PET-MAD-S 1.6 (machine-learned potential) predicts that Cd$_{2}$Te$_{3}$Zn [Cm] (+0.5% uniaxial strain along [001]) has a volume of 33 Å³ per atom. MACE-MPA-0 (machine-learned potential) gives GaInSc$_{2}$Se$_{6}$ [R3] a volume of 24 Å³ per atom. PBE predicts that an ultrathin sheet of BiSSbTe$_{2}$ (remark: doubtful) has an electron affinity of 4.3 eV. LDA gives GeSiO4 [Cmmm] a mean electron mass of 0.35 electron masses. PET-OMat-S+D3(BJ) (machine-learned potential) predicts that Hf3S5Se [P3m1] (remark: without LO-TO splitting) has a top optical phonon of 332 cm⁻¹. r²SCAN predicts that B1 InN has a volume of 13 Å³ per atom. Experimentally, InN (P63mc) has a volume of 15.39 Å³/atom (diffraction). PBEsol predicts that zinc-blende CdS [F-43m] has a Poisson's ratio (Hill average) of 0.370, a longitudinal speed of sound in a polycrystal of 4.185 km/s, a transverse speed of sound in a polycrystal of 1.903 km/s and an elastic Debye temperature of 219.0 K. In the lab, CdS (P63mc) shows a longitudinal speed of sound of 4.5 km/s (single crystal, 300 K, piezoelectrically active mode), a transverse speed of sound of 1.76 km/s and a Debye temperature of 219 K. In the lab, CdS (hexagonal, P63mc) shows a Poisson's ratio of 0.38 (293 K, polycrystal average from single-crystal data). PBEsol gives ZrWAlC [P-6m2] (at 8 GPa) a volume of 14 Å³ per atom.